Crystal & Space group & Case & Theory & Mean atomic volume [Å3/atom] & expt. \\
\hline
MgZr$_2$Ti & P4/mmm & - & MACE-MPA-0 (machine-learned potential) & 21.5 & - \\
In$_3$GaP$_3$As & Cm & biaxially strained by -1.2% in the (001) plane & LDA & 23.8 & - \\
Ta$_4$Ge$_3$P & C2 & - & r2SCAN & 17.2 & - \\
GaAl4As4Sb & I-4m2 & - & LDA & 23.4 & - \\
InMoO$_4$F & C2/m & at 6 GPa & PET-OMAD-S (machine-learned potential) & 13.9 & - \\
Ga$_3$Al$_3$P$_2$Sb$_4$ & P3m1 & - & N12 & 25.6 & - \\
Mg3Al2Se6 & R3 & - & PBEsol & 26.1 & - \\
Ba$_2$Sr$_2$ZnCd & Amm2 & - & vdW-DF3-opt1 & 39.0 & - \\
trinickel silicide (Ni$_3$Si) & Pm$\bar{3}$m & - & HSE06 & 10.4 & - \\
RuCu$_3$ & I4/mmm & - & optPBE-vdW & 12.7 & - \\
TiIn & P4/mmm & - & r2SCAN & 18.9 & - \\
LiFe$_2$SiP & I4mm & - & r2SCAN+rVV10 & 12.9 & - \\
ZrNiAuAl & P-3m1 & - & EAM (force field) & 17.8 & - \\
TiCrNiAl & F$\bar{4}$3m & ε_[001] = +2.4%, uniaxial & r2SCAN & 14.1 & - \\
1T-SiTe2 & P-3m1 & - & LDA & 25.9 & - \\
MgS & P42/mnm & - & mBEEF & 23.5 & MgS (Fm-3m): volume 17.61 Å³/atom (diffraction) \\
lithium aluminum telluride (LiAlTe$_2$) & P3m1 & - & r2SCAN & 26.6 & - \\
NaLaTe$_2$ & P$\bar{3}$m1 & - & r2SCAN & 35.4 & - \\
FeRhCoSi & F$\bar{4}$3m & - & MACE-MPA-0 (machine-learned potential) & 12.2 & - \\
NaGeCl$_3$ & R3c & biaxially strained by +1.5% in the (0001) plane & PET-OMat-S (machine-learned potential) & 32.4 & - \\
HfNiBi & F$\bar{4}$3m & biaxially strained by +3% in the (110) plane & r2SCAN & 20.6 & - \\
Sn$_2$Pt$_2$S$_7$Te & Cm & - & PET-MAD-S 1.6 (machine-learned potential) & 23.3 & - \\
Sc$_2$InYN$_4$ & R3m & - & PET-OMat-S (machine-learned potential) & 12.7 & - \\
HfIr$_3$ & Pm$\bar{3}$m & at 2 GPa & TM & 15.0 & HfIr3 (Pm-3m) at ambient pressure: volume 15.13 Å³/atom (diffraction) \\